Computed values

Experiment gives KCrF3 (I4/mcm) a volume of 14.69 Å³/atom (diffraction). tetragonal perovskite potassium trifluorochromate(II) was studied in r2SCAN+U, where its V/N equals 14.7 Å3/atom.
Within r²SCAN, LaNiGe (I41md, No. 109) is found to have a reflectance at a wavelength of 450 nm of 40 %, a reflectance at a wavelength of 550 nm of 47 %, a reflectance at a wavelength of 633 nm of 55 % and a reflectance at a wavelength of 650 nm of 57 %.
Ca4Zr3TaN8 (R-3m) was studied in r²SCAN, where its magnitude of the Ta quadrupole coupling constant equals 145 MHz and its maximum tantalum nuclear quadrupole resonance (NQR) frequency equals 31.0 MHz.
Ba2Au4ZnSi3 (P-4m2, No. 115) was studied in r²SCAN, where its reflectance at a wavelength of 450 nm equals 49 %, its reflectance at a wavelength of 550 nm equals 57 %, its reflectance at a wavelength of 633 nm equals 54 % and its reflectance at a wavelength of 650 nm equals 54 %.
Na4Pu3HfS8 (R-3m, No. 166) was studied in r²SCAN, where its DOS at the Fermi level equals 0.50 per eV per atom.
Sc4IrZn2Ga (R-3m, No. 166) was studied in r²SCAN, where its Zn-site V_zz equals 0.57 ×10²¹ V/m², its EFG asymmetry parameter η at the Zn site equals 0.00, its magnitude of the Zn quadrupole coupling constant equals 1.69 MHz, its maximum zinc nuclear quadrupole resonance (NQR) frequency equals 0.508 MHz, its Ga-site V_zz equals -1.95 ×10²¹ V/m² and its EFG asymmetry parameter η at the Ga site equals 0.00.
La3YMg (C2/m, No. 12) was studied in r²SCAN, where its bulk modulus B_0 equals 29 GPa.
Within r2SCAN+rVV10, Cs2Tl2Sb (C2/c, No. 15) is found to have a Drude plasma frequency of 0.27 eV, a Fermi-surface rms average of v_F of 1.57 ×10⁵ m/s, a lowest free-carrier plasma energy of 0.19 eV, a largest intraband plasma frequency of 0.34 eV and a ρ × λ (best axis) of 787 ×10⁻¹⁶ Ω m².